DFT results

At the DFT (PBEsol) level, SrGaSb (P3m1) shows a bulk modulus K of 41 GPa.

At the HSE06 hybrid DFT level, Ba2AuAl7 (P-4m2) (remark: doubtful: it includes the strain energy of another functional's geometry) shows a formation energy per atom of -0.4 eV per atom.

According to DFT (PBEsol), CsAuTe3 (C2/c) has a bulk modulus K of 18 GPa.

At the WC level, GaAl2N3 (Imm2) (uniaxial strain ∥ [001]: -0.75%) shows a calculated E_gap of 3.3 eV. In experiments on GaAl2N3 (alloy, P63mc), the band gap is 4.87 eV (film, optical transmittance and reflectance).

At the r2SCAN meta-GGA level, ordered Hg0.25Mg0.75Te (Amm2) shows an a of 4.607 angstrom, a cell parameter along the b axis of 9.182 angstrom, a c-axis length of 12.93 angstrom, a D_calc of 4.758 g/cm³, a mean nearest-neighbor separation of 2.803 angstrom and an average distance from Te to its 4 nearest neighbors of 2.811 angstrom.

At the HSE06 hybrid DFT level, K4PdP2S8 (P-1) shows an a of 6.494 angstrom, a cell parameter along the b axis of 7.006 angstrom, a c-axis length of 9.177 angstrom, a D_calc of 2.339 g/cm³ and a mean nearest-neighbor separation of 2.364 angstrom. Measurements on it find a = 6.38, b = 6.897, c = 8.999 Å (on the paper's own axes).

According to DFT (PBEsol), In3BN2P2 (P-4m2) (+1.5% biaxial strain parallel to (001)) has a density of states within about 0.2 eV of the Fermi energy of 0.107 states/eV per atom, a strain-induced change in total energy of 3.410 meV per atom and a ⟨σ∥⟩ (tension positive) of 2.181 GPa.

According to HSE12s, Fe3InSn2 (P6/mmm) (remark: not the ground state; doubtful) has a lowest optical phonon frequency at Γ (imaginary shown as negative) of 52.20 cm^-1.

According to DFT (PBEsol), HfNb3Ti2N6 (P3m1) has a bulk modulus K of 311 GPa.

At the rVV10 level, HfPt2S6 (C2/m) (remark: doubtful) shows an electron effective mass m* of 0.76 mₑ.

According to r2SCAN meta-GGA, Mo3RhAl4 (Cmmm) (on the lattice of Ru3RhAl4) has a mean nearest-neighbor separation of 2.517 angstrom and a ⟨d⟩ from the Mo site to its 8 NNs of 2.618 angstrom.

At the r2SCAN+D3(BJ)-ATM level, CsK2ScP2O8 (P-3m1) shows a volume of 15 Å³ per atom. Experiment gives it a volume of 14.72 Å³/atom (293 K, diffraction).

At the PET-MAD-S 1.6 (machine-learned potential) level, Cs4Na4Po3Te (I4mm) shows a bulk modulus K of 14 GPa.

At the PET-OMat-S (machine-learned potential) level, Zr3PtCu2Zn3 (P-62m) (remark: doubtful: it relaxed to a cell whose proportions differ from the given one's by over 8%) shows a Hill shear modulus of 43.03 GPa, an E_VRH of 116.0 GPa, a single-crystal elastic constant C11 of 191.0 GPa, a single-crystal elastic constant C12 of 81.84 GPa, a single-crystal elastic constant C13 of 117.5 GPa and a single-crystal elastic constant C33 of 135.0 GPa.

According to HSE06 hybrid DFT, NiSn2 (Fm-3m) has an isotropic aggregate VP of 4.173 km/s, a polycrystalline transverse sound velocity of 2.106 km/s and a θD from elastic constants of 259.3 K.

At the DFT (PBEsol) level, WPtRh (I4mm) (remark: doubtful) shows a free-carrier plasma energy in the c direction of 3.502 eV.